NaAu₂ (space group Fd3̄m), pressure: 2.5 GPa by PET-MAD-S 1.6 (machine-learned potential) → volume 19.7 Å3/atom; vs experimental value: NaAu2 (Fd-3m) at ambient pressure: volume = 20.16 Å³/atom (diffraction)
Hf₃C₂ (space group P6₃/mmc) by SevenNet-0 (machine-learned potential) → volume 15.7 Å3/atom